Computed values

Compound & Space group & Case & Theory & Result & experiment \\
\hline
SiF4 (silicon tetrafluoride) & #217 & - & PBE+D3 & total magnetic moment per atom 0.00 μB per atom & - \\
Bi2Ni6O11 & P-1 & - & r2SCAN+U & V/N 11.3 Å³ per atom & - \\
Ba2Sr(PO4)2 & #160 & - & r2SCAN+rVV10 & formation energy from the elements -3.21 eV atom⁻¹ & - \\
Li9SbAs2 & #139 & - & HSE06 & total magnetic moment per atom 0.00 μB per atom & - \\
RaTiS3 & #221 & - & r2SCAN+rVV10 & total magnetic moment per atom 0.00 μB per atom & - \\
Ti3W2B10 & #166 & - & PBE & volumetric mass density 7.78 g/cm3; energy relative to competing phases -9 meV/atom; cohesion energy 7.13 eV atom⁻¹; DOS(E_F) 0.23 per eV per atom & - \\
AgBaOBr & #51 & - & PBE & formation energy from the elements -1.52 eV atom⁻¹ & - \\
Ba2CaMn2Bi2O2 & #139 & - & r²SCAN & total magnetic moment per atom 0.00 μB per atom & - \\
Li7VN4 (lithium nitridovanadate) & #121 & element: Li & r²SCAN & lithium binding energy (weakest-bound atom) 2.35 eV; extraction voltage of the most weakly bound Li atom 2.35 V; V(pristine) − V(with one vacancy) for the most weakly bound Li atom 0.3 Å^3; change in total magnetic moment of the cell on removing one Li atom 1 μB & - \\
CsTlTe2 & #140 & - & r2SCAN+rVV10 & shear modulus μ 10 GPa; tensile modulus 26 GPa & - \\
Cs2O (cesium oxide) & #225 & - & r²SCAN & formation energy from the elements -1.04 eV atom⁻¹ & Cs2O (R-3m): formation enthalpy = -345.9 kJ/mol (298 K, thermochemical tables) \\
LuSeBr & #59 & (001) facet & DD-RSH-CAM, with the vacuum from r2SCAN+rVV10 & depth of the valence band maximum below the vacuum level from DD-RSH-CAM 7.31 eV; electron affinity χ calculated with DD-RSH-CAM 3.48 eV & - \\
(PHClF)(PCl2F) & #1 & - & r2SCAN+D4 & volumetric mass density 1.92 g/cm3; energy relative to competing phases 109 meV/atom & - \\
Ca3As2 (calcium arsenide) & #167 & - & r2SCAN+rVV10 & V/N 30.7 Å³ per atom & - \\
K2NiFeO4 & #82 & - & HSE06 & calculated bandgap energy 2.85 eV & - \\
CsAg2As & I41/amd & - & r²SCAN & total magnetic moment per atom 0.00 μB per atom & - \\